DFT results

- WMoSe4 (tungsten molybdenum selenide) (space group No. 164), under uniaxial strain of -1% in the [11-20] direction: PBE+D3(BJ) energy relative to the unstrained cell 1.215 meV/atom, uniaxial stress, positive in tension -1.919 GPa
- intermetallic ReAl6 (space group No. 63), under uniaxial strain of +2.4% in the [100] direction: PBE lattice constant a 7.812 Å, lattice constant b 6.601 Å, lattice constant c 9.028 Å, density 4.966 g/cm³, mean distance to the nearest neighbour 2.587 Å, shortest distance from Re to its first shell of neighbours 2.535 Å; vs experimental value: unstrained ReAl6 (Cmcm): density 5.1 g/cm³ (X-ray)
- Ag1 Bi1 Cl1 P1, ultrathin sheet, -1% equibiaxial in-plane strain: r2SCAN lowest optical phonon at the zone centre (negative if imaginary) 26.94 cm⁻¹
- orthorhombic iron tetraboride, pressure: 7.5 GPa: PBEsol lattice constant a 4.431 Å, lattice constant b 5.249 Å, lattice constant c 2.964 Å, density 4.774 g/cm³, mean distance to the nearest neighbour 1.750 Å, shortest distance from Fe to its first shell of neighbours 1.980 Å; vs experimental value: FeB4 (orthorhombic Pnnm): a = 4.579, b = 5.298, c = 2.999 Å (single crystal X-ray diffraction, on the paper's own axes)
- Cd3 Se2 Sn1 Te2 (space group No. 12): r2SCAN volume 26.6 Å³ per atom
- intermetallic CuIn2Sn2 (space group No. 139): PET-OMAD-S (machine-learned potential) bulk modulus 52 GPa
- Hf4ZrS10 (hafnium zirconium sulfide), ultrathin sheet: WC ionization energy 6.27 eV
- iron arsenide (space group No. 194), constrained to the FeSb lattice: MACE-MPA-0 (machine-learned potential) lowest optical phonon at the zone centre (negative if imaginary) 53.92 cm⁻¹
- O4 Si1 Sn1 (space group No. 46): HSE06@PBE theoretical band gap 4.32 eV
- MoPtNiAl3 (space group Amm2), +2.4% uniaxial strain along [100], other dimensions held: LDA density of states within about 0.2 eV of the Fermi level 0.629 states/eV per atom
- Cs4CdNi3F12 (cesium cadmium nickel fluoride) (space group No. 166): HSE03 magnetic moment 0.30 μB per atom
- InGa5P6 (indium gallium phosphide) (space group No. 8): PBE0@PBE theoretical smallest direct gap 2.600 eV
- hexagonal close-packed iridium: PBEsol (remark: without LO-TO splitting) highest zone-center phonon 215 cm⁻¹
- Pb2 Se1 Te1, ultrathin sheet: rev-vdW-DF2 theoretical smallest direct gap 0.944 eV
- intermetallic WCoCuAl (space group No. 99), under uniaxial strain of +1% in the [100] direction: MACE-MPA-0 (machine-learned potential) energy relative to the unstrained cell 0.626 meV/atom, uniaxial stress, positive in tension 1.498 GPa
- Ni2CoPd (space group P4/mmm): PBEsol density of states within about 0.2 eV of the Fermi level 1.126 states/eV per atom, mean Fermi velocity 3.036 10⁵ m/s, spin polarisation near the Fermi level -65.26 %, largest spin moment on one atom 1.834 μB